crystal & space group & system & lab value & functional & V/N [Å³ per atom] \\
\hline
trigonal Sr$_4$Al$_2$Ge$_2$S$_3$ & P-3m1, trigonal & - & - & r²SCAN+rVV10 & 25 \\
KCuO2 & Pnma & - & KCuO2 (Cmcm): volume = 17.33 Å³/atom (diffraction) & r²SCAN+U & 18 \\
monoclinic CdGa$_{15}$As$_{15}$Po & Cm, monoclinic & - & - & r²SCANh & 23 \\
orthorhombic BaY$_2$O$_4$ & Pmmn, orthorhombic & - & - & r²SCAN+rVV10 & 18 \\
tetragonal Y$_5$Os$_3$ & P4/ncc, tetragonal & - & - & DFT-r2SCAN & 23 \\
rhombohedral Y$_2$Bi$_{12}$PtRuO$_{24}$ & R-3, rhombohedral & - & - & DFT-r2SCAN & 17 \\
ThH2S & Pmmn, no. 59 & - & - & DFT-r2SCAN & 14 \\
Zn2NiRe2TeO14 & P-31c & - & - & r²SCAN+rVV10 & 13 \\
tetragonal Cu$_2$ZnSiS$_4$ & P-42$_1$m, tetragonal & - & Cu2ZnSiS4 (Pmn21): volume = 18.26 Å³/atom (296 K, diffraction) & DFT-r2SCAN & 18 \\
hexagonal Mo$_2$PS$_2$ & P6$_3$/mmc, hexagonal & - & - & DFT-r2SCAN & 17 \\
orthorhombic Zn$_2$Be$_3$GeSi$_4$N$_{10}$ & Pmc2$_1$, orthorhombic & - & - & DFT-HSE06 & 9 \\
Hf2AlGe & Amm2 & - & - & DFT-PBEsol & 18 \\
tetragonal Ag$_{20}$Bi$_3$RhF$_{32}$ & I-42m, tetragonal & - & - & DFT-r2SCAN & 15 \\
cubic ZnGa$_6$SnAs$_8$ & F-43m, cubic & - & - & r²SCAN+rVV10 & 23 \\
orthorhombic BaNi$_2$P$_4$ & Cccm, orthorhombic & - & - & DFT-r2SCAN & 17 \\
NaLiLa6Co4Zn2B4 & P4mm & - & - & r²SCAN+rVV10 & 21 \\
SrCaTiGeO6 & I-4 & - & - & DFT-HSE06 & 11 \\
La7Tl & Fm-3m & - & - & DFT-r2SCAN & 34 \\
cubic Sc$_6$Cu$_{16}$Al$_7$ & Fm-3m, cubic & - & - & DFT-r2SCAN & 15 \\
Mg3Ge2Te2 & P-3m1 & - & - & r²SCAN+rVV10 & 27 \\
hexagonal In$_2$Ta$_3$S$_6$ & P-62m, hexagonal & - & - & DFT-r2SCAN & 21 \\
tetragonal MnHf$_2$Te$_2$ & I4/mmm, tetragonal & - & - & DFT-r2SCAN & 25 \\
monoclinic TiCrC$_2$ & P2$_1$/m, monoclinic & - & - & DFT-r2SCAN & 9 \\
orthorhombic SnSeS & Pnma, orthorhombic & - & - & r²SCAN+rVV10 & 24 \\
orthorhombic K$_2$GeAs$_2$ & Ibam, orthorhombic & - & volume = 30.58 Å³/atom (diffraction) & DFT-r2SCAN & 31 \\
RbGa4O(OH)3F8 & P1 & no spin & - & DFT-r2SCAN & 13 \\
triclinic SrLa$_7$Cr$_4$Ru$_4$O$_{24}$ & P1, triclinic & - & - & DFT-r2SCAN & 12 \\
La4V3SiO16 & C2 & - & - & r²SCAN+U & 15 \\
perovskite SrSnO$_3$ & Pnma, orthorhombic & - & volume = 13.07 Å³/atom (diffraction) & DFT-HSE06 & 13 \\
rhombohedral Mg$_8$Hg$_7$RhSe$_8$S$_8$ & R3m, rhombohedral & - & - & r²SCAN+rVV10 & 25 \\
rhombohedral Co$_2$Ga$_2$GeAs & R3m, rhombohedral & - & - & DFT-r2SCAN & 15 \\
monoclinic Pt$_2$GaSi & P2$_1$/m, monoclinic & - & - & DFT-r2SCAN & 15 \\